First-principles data

Within GGA-PBEsol, Ir2Co3 (P-6m2) is found to have a density of states within about 0.4 eV of the Fermi level of 1.251 states/eV per atom, a spin polarisation near the Fermi level of -2.28 % and a largest spin moment on one atom of 1.740 μB. Within r2SCAN meta-GGA, the (10-10) face of IrRhPd (P-3m1, No. 164) (9.4 Å thick film) is found to have a density of states within about 0.2 eV of the Fermi level of 1.377 states/eV per atom. Within HSE06 hybrid DFT, Ce substituting for Th in a sheet of Th2S2SeH2 (12.5% Ce) is found to have a calculated widest gap near the Fermi level of 2.400 eV and a calculated gap between filled and empty levels of 2.400 eV. A neutral N vacancy (next to 1 In, 2 Sc and 3 Y) in Y3Sc3In2N8 (P2/m) (32-atom cell, from the pure elements) was studied in PET-OMat-S (machine-learned potential), where its formation energy equals 2.9 eV. Within GGA-PBEsol, ZrZn2Sb (I-4m2, No. 119) is found to have a lowest optical phonon at the zone centre (negative if imaginary) of 81.06 cm⁻¹. Within evGW0@PBEsol, the (10-10) face of SrTe (strontium telluride) (P63/mmc, No. 194) (4.0 Å thick film) is found to have a calculated band gap of 4.1 eV. Experiment gives bulk SrTe (Fm-3m) a smallest direct gap of 3.6 eV (optical spectroscopy). Ga substituting for Hg (site 1 of 2) in AgHg2BSe4 (I-4) (1 in 8) was studied in DFT-LDA (remark: doubtful: it includes the strain energy of another functional's geometry), where its substitution energy equals -0.2 eV. The (001) face of CaAuAl2 (Cmcm, No. 63) (10.5 Å thick film) was studied in r2SCAN meta-GGA, where its surface energy equals 1.4 J/m2. Within r2SCAN meta-GGA, a neutral Ga vacancy (site 4 of 7) in Ga7N2P2As3 (P1) (28-atom cell) is found to have a calculated widest gap near the Fermi level of 0.339 eV and a calculated gap between filled and empty levels of 0.000 eV. Within GGA-PBEsol, FePt6 (Immm, No. 71) is found to have a density of states within about 0.4 eV of the Fermi level of 1.194 states/eV per atom, a spin polarisation near the Fermi level of -2.12 % and a largest spin moment on one atom of 3.019 μB. Within r²SCAN+D3(BJ)-ATM, a neutral In-on-Ti antisite (11-fold site) in Ti5InGa2 (I4/mcm) (32-atom cell) is found to have a density of states within about 0.4 eV of the Fermi level of 1.047 states/eV per atom. The Co_Pt defect (site 1 of 3) in Zr3Pt4 (R-3, No. 148) (1 in every 16 substituted) was studied in r2SCAN meta-GGA, where its density of states within about 0.4 eV of the Fermi level equals 0.604 states/eV per atom. A neutral Sn vacancy in Rh6In3B2Sn2 (P-62m) (26-atom cell, from the pure elements) was studied in optB88-vdW (remark: doubtful: it includes the strain energy of another functional's geometry), where its formation energy equals 2.9 eV. Within r²SCANh, Ba2Ag2SeTeF2 (P4mm) is found to have a calculated widest gap near the Fermi level of 2.361 eV and a calculated gap between filled and empty levels of 2.361 eV. The (010) surface of Pd6AgZn2 (Fmmm) (10.9 Å film) was studied in PET-OMAD-S (machine-learned potential), where its surface energy equals 1.8 J/m2. The V_Ca^× defect in CaAuBi (Cmc21, No. 36) (24-atom supercell, referenced to the pure elements) was studied in r²SCAN+D3(BJ)-ATM (remark: doubtful: it includes the strain energy of another functional's geometry), where its formation energy equals 2.7 eV. Within optB88-vdW, the (11-20) face of CaLaAsSe (R3m, No. 160) (8.6 Å thick film) (remark: doubtful: it includes the strain energy of another functional's geometry) is found to have a surface energy of 1.1 J/m2. The Te_Sb defect (site 2 of 2) in Ba3Sb2O (Pbam, No. 55) (1 in every 16 substituted) was studied in PET-MAD-S 1.6 (machine-learned potential), where its substitution energy equals -0.8 eV. Within r²SCAN+SOC, the (100) face of CaPt3Si (I4mm, No. 107) (4.0 Å thick film) is found to have a work function of 4.2 eV. Within SOGGA, Co3NiPt4Se16 (P1, No. 1) (remark: doubtful: it includes the strain energy of another functional's geometry) is found to have a formation energy of -0.4 eV/atom. Within r²SCAN+SOC, the (101) face of TaV4Mo5 (P4/mmm, No. 123) (9.0 Å thick film) (remark: doubtful: it includes the strain energy of another functional's geometry) is found to have a surface energy of 3.1 J/m2. The F_O defect in LaOH (F-43m, No. 216) (1 in every 8 substituted) was studied in MVS (remark: doubtful: the moment doesn't fit the electron count, so bands are partly filled on this k-mesh), where its net spin moment of the cell equals 0.555 μB and its largest spin moment on one atom equals 0.029 μB. Within HISS, the (100) face of Sn5As4P (I4/mmm, No. 139) (6.0 Å thick film) (remark: doubtful: the cell's symmetry or starting geometry may have kept it from a lower structure) is found to have a density of states within about 0.2 eV of the Fermi level of 0.404 states/eV per atom. The Ni_Pt defect in VPt2Pd6 (Fmmm, No. 69) (1 in every 6 substituted) was studied in r2SCAN meta-GGA (remark: doubtful), where its lattice constant a equals 3.874 Å, its lattice constant b equals 11.57 Å, its lattice constant c equals 11.72 Å, its mean distance from the doped site to its 12 nearest neighbours equals 2.709 Å and its change in volume per atom equals -0.750 %. Within OFR2, SrPt2In2 (P21/m) is found to have a density of states within about 0.2 eV of the Fermi level of 0.484 states/eV per atom. Within GGA-PBEsol, the (100) face of ZnAlNO (Pca21, No. 29) (11.0 Å thick film) is found to have an ionization potential of 5.6 eV. Within HSE06 hybrid DFT, the Vac_Nb^× defect in NbV4In (F-43m, No. 216) (24-atom supercell, referenced to the pure elements) (remark: doubtful: it includes the strain energy of another functional's geometry) is found to have a formation energy of 3.4 eV. The V_In^× defect in TaFe4In (F-43m, No. 216) (24-atom simulation cell) was studied in r²SCAN+SOC, where its density of states within about 0.4 eV of the Fermi level equals 0.794 states/eV per atom, its net spin moment of the cell equals 31.96 μB, its largest spin moment on one atom equals 2.470 μB and its largest orbital moment on one atom, in size equals 0.064 μB. The Cl_Se defect (site 1 of 6) in NbMo3Se6Te2 (P1, No. 1) (1 in every 12 substituted) was studied in PET-MAD-S 1.6 (machine-learned potential) (remark: doubtful: it includes the strain energy of another functional's geometry), where its substitution energy equals 0.3 eV. Within r2SCAN meta-GGA, the (100) face of In4GaAs5 (I-4m2, No. 119) (8.5 Å thick film) is found to have a surface energy of 0.6 J/m2. Within N12, the (100) face of Mg2Zn2Al (P4/mbm, No. 127) (13.2 Å thick film) is found to have a work function of 3.6 eV. The V_Sn^× defect (next to 2 Si and 2 Sn) in Sn4GeSi3 (P1, No. 1) (32-atom simulation cell) was studied in r2SCAN meta-GGA, where its mean outward shift of the defect site's first shell of neighbours equals -0.634 Å and its largest shift of a host atom equals 2.175 Å.